First-principles data

MACE-MPA-0 (machine-learned potential) gives alpha-CTa2 (P-3m1) a volume of 13.8 Å^3/atom. In experiments on it, the volume is 13.77 Å³/atom (293 K, diffraction).
LDA gives Pb₃Ti₃S₂O₂ (C2, monoclinic) (remark: doubtful: it includes the strain energy of another functional's geometry) a formation energy of -1.12 eV/atom.
MACE-MPA-0 (machine-learned potential) predicts that antiperovskite Sr3SnO (Pm-3m) has a formation energy of -1.57 eV/atom.
GLLB-SC gives Ga₂B₃N₃As₂ (Cm, monoclinic) (at 6 GPa) a calculated band-gap energy of 0.93 eV.
PBE gives Pd2GeSi (P4/mmm) (at 8 GPa) a volume of 14.5 Å^3/atom.
RPBE predicts that VCrO₄ (Cmmm, orthorhombic) has a volume of 10.0 Å^3/atom. Experimentally, VCrO4 (Cmcm) has a volume of 11.38 Å³/atom (diffraction).
PBE gives In₂ZnSiO₆ (R3̄, rhombohedral) (under biaxial strain of +3% in the (0001) plane) an out-of-plane strain normal to (0001) of -1.322 %.
r²SCAN+rVV10 predicts that Zr₅W₃Si₆Ge₂ (Pmm2, orthorhombic) has a mean density of states in a window of roughly ±0.4 eV centred on E_F of 0.440 states/eV per atom.
r²SCAN gives cubic ZrCaO₃ (Pm3̄m, cubic) (at 1.5 GPa) a lowest ω_opt(Γ) (< 0 if imaginary) of -177.2 cm-1.
PBEsol gives cubic SrRuO3 (Pm-3m) (at 7.5 GPa) a unit-cell edge length a of 3.860 Å, a crystallographic density D_x of 6.832 g cm⁻³, an average distance from each atom to its closest neighbor of 2.090 Å, a d_min(O–first shell) of 1.930 Å, a maximum first-shell bond length around oxygen of 1.930 Å and a volume change of -3.840 %. In the lab, SrRuO3 (orthorhombic, Pnma) at ambient pressure shows a density of 6.484 g/cm³.
MACE-MPA-0 (machine-learned potential) predicts that Co₃W₃Ge₂Si (P6̄, hexagonal) has a volume of 13.0 Å^3/atom.
r²SCAN+rVV10 gives GaBAsSb (R3m, rhombohedral) (lattice fixed to that of InBAsSb) an average distance from each atom to its closest neighbor of 2.243 Å and an avg. 1NN shell distance (Ga site) of 2.599 Å.
rVV10 predicts that GeSc₂Se₂Te₂ (R3m, rhombohedral) has a volume of 27.2 Å^3/atom.
r²SCAN gives Ru₃NbTaTi (Amm2, orthorhombic) (under biaxial strain of -2.4% in the (010) plane) a maximum first-shell bond length around titanium of 2.716 Å and an out-of-plane strain normal to (010) of 2.578 %.
SCAN predicts that L10 FePt (P4/mmm) (+0.5% biaxial strain in the (001) plane) has a volume of 13.5 Å^3/atom. When unstrained FePt (P4/mmm) is measured, the volume is 13.80 Å³/atom (diffraction).
MACE-MPA-0 (machine-learned potential) gives Ag₇Zn (Pmm2, orthorhombic) a volume of 17.6 Å^3/atom.